Simulation summary

According to HLE17, Hf3NbCu4 [P4/mmm] has a DOS within ~0.2 eV of E<sub>F</sub> of 0.700 states/eV per atom and a spin polarization near the Fermi level of -13.58 %.
According to MACE-MPA-0 (machine-learned potential), PdRu7Ge4 [P-3m1] has a lowest optical phonon frequency at Γ (imaginary shown as negative) of 57.42 cm-1.
According to DFT (LDA), Pd4CuIn5 [P3m1] (+2% biaxial strain in the (0001) plane, other dimensions held) has a DOS within ~0.2 eV of E<sub>F</sub> of 0.450 states/eV per atom.
According to DFT-PBEsol, ScBi<sub>3</sub>Ti<sub>2</sub>O<sub>9</sub> [C2/m] has a ΔH<sub>f</sub> of -2.17 eV atom⁻¹.
According to PET-MAD-S 1.6 (machine-learned potential), ordered Ba<sub>0.5</sub>Sr<sub>0.5</sub>LiSb [P-3m1] has an average volume per atom of 29.9 Å³ per atom.
According to PET-OMat-S+D3(BJ) (machine-learned potential), Cd<sub>3</sub>Hg<sub>2</sub>ZnTe<sub>6</sub> [P3m1] has an average volume per atom of 33.8 Å³ per atom.
According to AM05, BePb<sub>3</sub>S<sub>4</sub> [I-42m] has a m<sub>e</sub>* of 0.90 m₀.
According to DFT-r2SCAN, ordered Nb<sub>0.5</sub>Ta<sub>0.5</sub>CuAl<sub>2</sub> [C2] has an average volume per atom of 15.0 Å³ per atom.
At the PET-OMAD-S (machine-learned potential) level, NiAs-type barium monoxide shows an elastic constant C<sub>44</sub> of 24.41 GPa, an isotropic Poisson ratio (VRH) of 0.326, an aggregate compressional wave velocity V<sub>P</sub> of 4.149 km/s, a polycrystalline transverse sound velocity of 2.110 km/s and a θ<sub>D</sub> from elastic constants of 258.7 K. As measured, BaO (NaCl type, Fm-3m) has a Debye temperature of 291 K (from elastic constants). As measured, BaO (rock salt, Fm-3m) has a Poisson's ratio of 0.287 (296 K, adiabatic, Hill average of single-crystal constants, ultrasonic pulse), a longitudinal speed of sound of 4.489 km/s (280 K, adiabatic, Hill average of single-crystal constants, ultrasonic pulse) and a transverse speed of sound of 2.473 km/s (280 K, adiabatic, Hill average of single-crystal constants, ultrasonic pulse).
According to DFT-PBEsol, NpAsS [P4/nmm] (+0.5% biaxial strain in the (001) plane) has a lattice parameter along the a axis of 3.816 angstrom, a lattice constant c of 7.918 angstrom, a mass density of 9.909 g/cm³, a mean nearest-neighbor separation of 2.720 angstrom, a shortest S–X distance (X in the first shell) of 2.731 angstrom and a longest S bond length in the first coordination shell of 2.749 angstrom. Experimentally, unstrained NpAsS (ZrSiS type, P4/nmm) has a = 3.883, c = 8.344 Å.
At the DFT-HSE06 level, ordered Mg<sub>0.8</sub>Zn<sub>0.2</sub>Se<sub>0.2</sub>Te<sub>0.8</sub> [Cm] ((001)-plane biaxial strain: +0.75%) shows a longest Zn bond length in the first coordination shell of 2.694 angstrom and a lattice strain perpendicular to the (001) planes of -0.813 %.
At the vdW-DF-cx level, Pt7Ni4 [P-1] shows a computed band-gap energy of 0.00 eV.
According to PET-OMat-S (machine-learned potential), WPt<sub>4</sub>Ir<sub>3</sub> [I4/mmm] (remark: without LO-TO splitting) has a maximum zone-center phonon frequency (no LO-TO splitting) of 178 cm-1.
At the HISS level, CrGa<sub>3</sub> [I4/mmm] (remark: not the ground state) shows a magnetic moment of 0.97 Bohr magnetons per atom.
According to DFT (LDA), Mo<sub>4</sub>Mn<sub>5</sub>CrNi<sub>2</sub> [C2/m] has a ΔH<sub>f</sub> of -0.10 eV atom⁻¹.
At the DFT-PBEsol level, MnFe<sub>2</sub>Pt<sub>2</sub>Pd<sub>5</sub> [P4mm] (in the unit cell of MnFe<sub>2</sub>Pt<sub>2</sub>Ni<sub>5</sub>) shows a magnetic moment of 0.75 Bohr magnetons per atom.
According to DFT-r2SCAN, ordered Cd<sub>0.625</sub>Hg<sub>0.375</sub>S [P3m1] has a ΔH<sub>f</sub> of -0.57 eV atom⁻¹.
According to DFT-HSE06, silver dithionate (AgSO<sub>3</sub>) [P2<sub>1</sub>/m] has a computed smallest valence-to-conduction band gap at the same k-point of 2.761 eV and a harmonic average of the effective mass of holes over crystal directions of 1.283 m₀.
According to SevenNet-0+D3(BJ) (machine-learned potential), M'-yttrium tantalate [P2/c] has a relative energy E<sub>rel</sub> (reference: P21 structure) of -87.30 meV/atom.
According to r2SCAN+D3(BJ), C<sub>26</sub>H<sub>26</sub>S<sub>2</sub> [P-1] (4 GPa) has a lattice parameter along the a axis of 4.151 angstrom, a lattice constant b of 8.904 angstrom, a lattice constant c of 11.43 angstrom, a mass density of 1.638 g/cm³, a mean nearest-neighbor separation of 1.166 angstrom and a shortest C–X distance (X in the first shell) of 1.077 angstrom. In experiments on C26H26S2 (P-1), a = 4.584, b = 9.223, c = 12.488 Å (single crystal, 120 K, single-crystal X-ray diffraction, on the paper's own axes).
According to DFT-r2SCAN, GaAlNSb [P2/m] (remark: doubtful: the k-mesh, or the interpolation on it, may be too coarse) has a ΔH<sub>f</sub> of -0.13 eV atom⁻¹.
According to PET-MAD-S 1.6 (machine-learned potential), Pd<sub>2</sub>AuMg [P4<sub>2</sub>/mmc] (ε_[110] = +0.5%, uniaxial) has an average volume per atom of 16.0 Å³ per atom.
At the DFT-PBEsol level, SnCdSSe [Pmmn] shows a ΔH<sub>f</sub> of -0.46 eV atom⁻¹.
According to DFT (LDA), permingeatite (Cu<sub>3</sub>SbSe<sub>4</sub>) ((110)-plane biaxial strain: -0.75%) has a DOS within ~0.2 eV of E<sub>F</sub> of 0.304 states/eV per atom.